First-principles data

ScTiGeN (P-3m1)
functional: PET-MAD-S 1.6 (machine-learned potential)
average volume per atom: 13.9 Å^3/atom

Ni3Si (Fm-3m), constrained to the Fe3Si lattice
functional: r2SCAN+rVV10
net magnetization: 0.00 μB per atom

Sb2RuTiO6 (C2/m)
functional: TPSS
average volume per atom: 12.8 Å^3/atom

UCuSn (P6_3/mmc)
functional: r²SCAN
net magnetization: 1.01 μB per atom

Fr2KGaCl6 (Fm-3m)
functional: PET-MAD-S 1.6 (machine-learned potential)
incompressibility: 23 GPa

Sr2V2O7 (Cmcm)
functional: HSE06
calculated Eg (direct): 2.448 eV
experimental value: Sr2V2O7 (P-1): band gap = 2.97 eV (powder, UV-visible absorption edge)

Pb2RuTaO6 (P4/mmm), +1% biaxial strain in the (110) plane
functional: OFR2
net magnetization: 0.10 μB per atom

RbTlSc2S4 (P-6m2)
functional: GAM
polycrystalline shear modulus in the Voigt-Reuss-Hill approximation: 26.10 GPa
Young's modulus E in the Hill approximation: 66.06 GPa
elastic constant C11: 86.65 GPa
elastic constant C12: 29.20 GPa
elastic constant C13: 24.63 GPa

Sn4GeSi7 (P3m1)
functional: optPBE-vdW
calculated E_gap: 0.00 eV

ordered Si0.75Ge0.25C (P3m1)
functional: PBEsol
average volume per atom: 10.7 Å^3/atom

ScAgCu2F8 (I-4), +2.4% biaxial strain in the (001) plane
functional: PBE0
net magnetization: 0.17 μB per atom

Au2HgSiS2Se2 (Fmm2)
functional: TASK
calculated E_gap: 0.35 eV

InGa3N2As2 (Cmm2)
functional: PET-OMAD-S (machine-learned potential)
θD from elastic constants: 340.6 K

Al5P2AsSb2 (R3m), R3m ordering, 21% unlike pairs
functional: M06
calculated E_gap: 1.59 eV

PtCo3Al4 (P4/mmm), under uniaxial strain of +0.75% in the [110] direction
functional: r²SCAN
reflectance at 589 nm: 45.92 %
real part of the complex refractive index at 589 nm: 2.530
extinction coefficient k at 589 nm: 2.500
real part of the complex refractive index at 193 nm: 2.381
extinction coefficient k at 193 nm: 2.170

V2SnPt2Se10 (Cm)
functional: BEEF-vdW
electronic density of states near the Fermi level (within about 0.4 eV): 0.435 states/eV per atom
spin polarisation near the Fermi level: 50.28 %
maximum local spin moment: 1.491 μ_B

Ru (Fm-3m), biaxially strained by +1% in the (111) plane
functional: LDA
calculated E_gap: 0.00 eV
experimental value: unstrained Ru (P63/mmc): band gap = 0 eV (a metal, no gap)

Pb3Sn2HgTe6 (C2/m)
functional: HSE06
θD from elastic constants: 154.2 K

PbIn2SnO6 (R-3)
functional: r²SCAN
formation energy: -1.68 eV/atom

Au2Co2TeO6 (C2/m), biaxially strained by +3% in the (010) plane
functional: optB86b-vdW+SOC
electronic density of states near the Fermi level (within about 0.4 eV): 0.560 states/eV per atom
maximum local spin moment: 2.528 μ_B
largest orbital moment magnitude on any atom: 0.212 μ_B

Ta2Se (P4/nmm), biaxially strained by -3% in the (001) plane
functional: r2SCAN+D3(BJ)
average volume per atom: 18.1 Å^3/atom
experimental value: unstrained Ta2Se (P4/nmm): volume = 18.67 Å³/atom (diffraction)

Ta2Nb3Ag (Cmmm)
functional: r²SCAN
incompressibility: 177 GPa

InGa2BSb4 (R3m), external pressure of 2 GPa
functional: LDA
electronic density of states near the Fermi level (within about 0.2 eV): 0.069 states/eV per atom

KIrO2 (P-3m1)
functional: HSE06
formation energy: -0.93 eV/atom

AgScInAl (Pmmm), +1.5% uniaxial strain along [010], other dimensions held
functional: MACE-MPA-0 (machine-learned potential)
strain energy Es: 1.340 meV/atom
longitudinal stress in uniaxial tension (+) or compression (−): 1.435 GPa

CdGa2SiAs4 (I-42m)
functional: PET-OMat-S+D3(BJ) (machine-learned potential)
elastic constant C44: 43.83 GPa
polycrystalline Poisson's ratio ν (Hill average): 0.279
longitudinal wave speed cL in a polycrystal: 4.626 km/s
shear sound speed (polycrystalline): 2.562 km/s
θD from elastic constants: 297.0 K

Cr3Al4Ga4 (Cm)
functional: PET-OMat-S (machine-learned potential)
polycrystalline shear modulus in the Voigt-Reuss-Hill approximation: 68.19 GPa
Young's modulus E in the Hill approximation: 173.7 GPa
polycrystalline Poisson's ratio ν (Hill average): 0.274
longitudinal wave speed cL in a polycrystal: 6.151 km/s
shear sound speed (polycrystalline): 3.434 km/s
θD from elastic constants: 470.4 K

Ruddlesden–Popper Sr3Ti2O7 (I4/mmm), +0.75% biaxial strain in the (100) plane
functional: rigid-ion Morse (force field)
strain energy Es: 1.002 meV/atom
mean biaxial stress (tension positive): 1.619 GPa

Ba3SrFe2Se9 (P3m1)
functional: r²SCAN
remark: not the ground state
a: 6.830 Å
c-axis lattice parameter: 10.99 Å
ρ: 4.947 g cm⁻³
nearest-neighbor distance averaged over all atoms: 2.692 Å
shortest bond length from Ba to its first coordination sphere: 3.284 Å
largest Ba–ligand distance in the first coordination shell: 3.674 Å

Al2In2PAsSb2 (Amm2)
functional: r²SCAN
average volume per atom: 28.0 Å^3/atom

Rb2CoF4 (I4/mmm), spin-polarized, FM
functional: PBEsol
net magnetization: 0.43 μB per atom

Zr8In4GaSn3 (I4/mmm), constrained to the Zr8In4Al3Ga lattice
functional: PBEsol
electronic density of states near the Fermi level (within about 0.4 eV): 0.566 states/eV per atom